Computed values

formula & symmetry & system & method & remark & result & experiment \\
\hline
Cu3 Sn4 & C2/m & - & GGA-PBEsol & - & electronic DOS in a window of about ±0.2 eV centered on the Fermi energy 0.387 states/eV per atom; G_H 26.94 GPa; VRH-averaged elastic modulus E 72.96 GPa; Poisson's ratio (Hill) 0.354; longitudinal sound velocity v_l (polycrystalline) 3.857 km/s; polycrystalline transverse sound velocity 1.833 km/s & - \\
ordered Hf0.5Zr0.5B & P4/mmm & keeping the HfZrC2 lattice & optB88-vdW & - & electronic DOS in a window of about ±0.2 eV centered on the Fermi energy 0.511 states/eV per atom; mean carrier speed at the Fermi energy 6.896 10⁵ m/s & - \\
MoPt2Zn & P4/mmm & - & vdW-DF-cx & - & electronic DOS in a window of about ±0.2 eV centered on the Fermi energy 0.561 states/eV per atom; mean carrier speed at the Fermi energy 4.577 10⁵ m/s & - \\
C1 Co1 Cu1 Y2 & P4/mmm & keeping the Y2CoPdC lattice & HSE & - & electronic DOS in a window of about ±0.2 eV centered on the Fermi energy 0.299 states/eV per atom; highest spin moment of any atom 0.146 μB & - \\
Ga1 N1 Ti2 & P63/mmc & - & GGA-PBEsol & - & electronic DOS in a window of about ±0.2 eV centered on the Fermi energy 0.409 states/eV per atom & - \\
D019 Ni3Sn & - & under uniaxial strain of +1.2% in the [1-100] direction & HSE & - & electronic DOS in a window of about ±0.2 eV centered on the Fermi energy 0.324 states/eV per atom; total energy per atom referenced to zero strain 1.243 meV per atom; uniaxial stress (tension positive) 2.617 GPa & - \\
Cu1 In1 Zn1 & F-43m & - & r²SCAN & - & electronic DOS in a window of about ±0.2 eV centered on the Fermi energy 0.318 states/eV per atom; mean carrier speed at the Fermi energy 13.23 10⁵ m/s; orientationally averaged unscreened plasma frequency 9.177 eV; direction-averaged resistivity scaling figure of merit (ρ_0λ) 7.954 10⁻¹⁶ Ω m² & - \\
Cd3 Se2 Sn1 Te2 & Fmm2 & - & MGGAC & - & electronic DOS in a window of about ±0.2 eV centered on the Fermi energy 0.110 states/eV per atom & - \\
Au2 In1 Ni1 & I-4m2 & keeping the Au2AgIn lattice & LDA (VWN) & - & electronic DOS in a window of about ±0.2 eV centered on the Fermi energy 0.510 states/eV per atom; mean carrier speed at the Fermi energy 6.289 10⁵ m/s; highest spin moment of any atom 0.000 μB & - \\
ordered Si0.5Ge0.1Sn0.4 & R3m & - & rev-vdW-DF2 & - & electronic DOS in a window of about ±0.2 eV centered on the Fermi energy 0.030 states/eV per atom & - \\
Au1 C2 Sn1 Ti4 & P-6m2 & - & HSE & - & electronic DOS in a window of about ±0.2 eV centered on the Fermi energy 0.407 states/eV per atom & - \\
Ga1 Mo1 Nb1 Sc1 & P4mm & (110) biaxial strain, ε = +0.5% & r²SCAN & - & electronic DOS in a window of about ±0.2 eV centered on the Fermi energy 0.648 states/eV per atom; mean carrier speed at the Fermi energy 3.383 10⁵ m/s; total energy per atom referenced to zero strain 0.506 meV per atom; average in-plane normal stress (+ tensile, − compressive) 0.932 GPa & - \\
Ag1 Pt1 Sb1 & F-43m & - & GGA-PBEsol & - & electronic DOS in a window of about ±0.2 eV centered on the Fermi energy 0.494 states/eV per atom; mean carrier speed at the Fermi energy 8.113 10⁵ m/s; orientationally averaged unscreened plasma frequency 6.646 eV; direction-averaged resistivity scaling figure of merit (ρ_0λ) 9.573 10⁻¹⁶ Ω m² & - \\
Mn3 Ni2 & Immm & - & AM05 & - & electronic DOS in a window of about ±0.2 eV centered on the Fermi energy 1.589 states/eV per atom; highest spin moment of any atom 0.002 μB & - \\
Co2 Cs1 P2 & I4/mmm & - & BLYP & - & electronic DOS in a window of about ±0.2 eV centered on the Fermi energy 0.688 states/eV per atom & - \\
NbTiCN & P2/m & - & GGA-PBEsol & - & electronic DOS in a window of about ±0.2 eV centered on the Fermi energy 0.340 states/eV per atom; G_H 199.5 GPa; VRH-averaged elastic modulus E 491.4 GPa; Poisson's ratio (Hill) 0.231; longitudinal sound velocity v_l (polycrystalline) 9.160 km/s; polycrystalline transverse sound velocity 5.415 km/s & NbTiCN (alloy, Fm-3m): Young's modulus = 460 GPa (sound velocity), Poisson's ratio = 0.22 (sound velocity) \\
Hf1 Se6 Ta1 Ti1 & P3m1 & - & vdW-DF3-opt2 & - & electronic DOS in a window of about ±0.2 eV centered on the Fermi energy 0.379 states/eV per atom & - \\
Zr2CO & R-3m & +0.5% uniaxial strain along [0001] & OFR2 & - & electronic DOS in a window of about ±0.2 eV centered on the Fermi energy 0.301 states/eV per atom; mean carrier speed at the Fermi energy 6.587 10⁵ m/s; total energy per atom referenced to zero strain 0.159 meV per atom; uniaxial stress (tension positive) 1.218 GPa & - \\
Al3 Ni1 Pd1 Pt1 Zr3 & P-6 & - & DFT-LDA & - & electronic DOS in a window of about ±0.2 eV centered on the Fermi energy 0.403 states/eV per atom & - \\
Ag2 Ti1 & Cmcm & - & PBEsol+SOC & not the ground state & electronic DOS in a window of about ±0.2 eV centered on the Fermi energy 0.501 states/eV per atom; highest spin moment of any atom 0.460 μB; magnitude of the largest atomic orbital magnetic moment 0.004 μB & - \\
Au1 In1 Ni1 Pd1 & Pmmm & (001) biaxial strain, ε = -2% & GGA-PBEsol & - & electronic DOS in a window of about ±0.2 eV centered on the Fermi energy 0.280 states/eV per atom; total energy per atom referenced to zero strain 9.280 meV per atom; average in-plane normal stress (+ tensile, − compressive) -5.084 GPa & - \\
Cu3Au-type Mn3Ge & - & under uniaxial strain of -1.2% in the [001] direction & HSE & - & electronic DOS in a window of about ±0.2 eV centered on the Fermi energy 0.579 states/eV per atom; degree of spin polarisation around E_F -54.42 %; highest spin moment of any atom 4.329 μB & unstrained Mn3Ge (Pm-3m): ordered moment = 0.87 μB (powder, for Mn, saturation magnetisation per Mn) \\
MgRh2Zn & Fm-3m & - & r2SCAN+SOC & - & electronic DOS in a window of about ±0.2 eV centered on the Fermi energy 0.627 states/eV per atom; mean carrier speed at the Fermi energy 5.671 10⁵ m/s & - \\
C1 Sc2 & P-3m1 & (0001) biaxial strain, ε = +0.5% & GGA-PBEsol & - & electronic DOS in a window of about ±0.2 eV centered on the Fermi energy 0.930 states/eV per atom; mean carrier speed at the Fermi energy 2.104 10⁵ m/s; total energy per atom referenced to zero strain 0.705 meV per atom; average in-plane normal stress (+ tensile, − compressive) 1.210 GPa & - \\
Ti2TaRh3 & P4/mmm & - & GGA-PBEsol & - & electronic DOS in a window of about ±0.2 eV centered on the Fermi energy 0.985 states/eV per atom; orientationally averaged unscreened plasma frequency 5.299 eV; bare in-plane plasma frequency ω_p,ab 5.223 eV; intraband plasma energy for polarisation parallel to the c axis 5.446 eV; direction-averaged resistivity scaling figure of merit (ρ_0λ) 7.806 10⁻¹⁶ Ω m²; (ρλ)_ab 7.922 10⁻¹⁶ Ω m² & - \\
Ga3PBi2 & P3m1 & - & DFT-LDA & - & electronic DOS in a window of about ±0.2 eV centered on the Fermi energy 0.130 states/eV per atom & - \\
Pd7 V1 & I4/mmm & under uniaxial strain of -1% in the [110] direction & r2SCAN+rVV10 & - & electronic DOS in a window of about ±0.2 eV centered on the Fermi energy 0.925 states/eV per atom & - \\
Ca3AuN & Pm-3m & - & HSE03+SOC & - & electronic DOS in a window of about ±0.2 eV centered on the Fermi energy 0.361 states/eV per atom & - \\
V2Rh & Fd-3m & on the lattice of Fe2Rh & HSE & - & electronic DOS in a window of about ±0.2 eV centered on the Fermi energy 0.449 states/eV per atom & - \\
Se1 Ti1 & P63/mmc & under uniaxial strain of +1% in the [0001] direction & GGA-PBEsol & - & electronic DOS in a window of about ±0.2 eV centered on the Fermi energy 0.531 states/eV per atom; mean carrier speed at the Fermi energy 2.494 10⁵ m/s; total energy per atom referenced to zero strain 0.865 meV per atom; uniaxial stress (tension positive) 2.028 GPa & - \\
Al2 Ga2 N3 P1 & P3m1 & - & rMS-RPBEl & - & electronic DOS in a window of about ±0.2 eV centered on the Fermi energy 0.045 states/eV per atom & - \\
Fe3Ge & Fm-3m & +1.2% uniaxial strain along [111] & HSE & - & electronic DOS in a window of about ±0.2 eV centered on the Fermi energy 0.455 states/eV per atom; degree of spin polarisation around E_F -52.28 %; highest spin moment of any atom 2.985 μB; total energy per atom referenced to zero strain -14.07 meV per atom; uniaxial stress (tension positive) -4.846 GPa & unstrained Fe3Ge (Pm-3m): ordered moment = 2.2 μB (for Fe, magnetization and Mossbauer spectroscopy) \\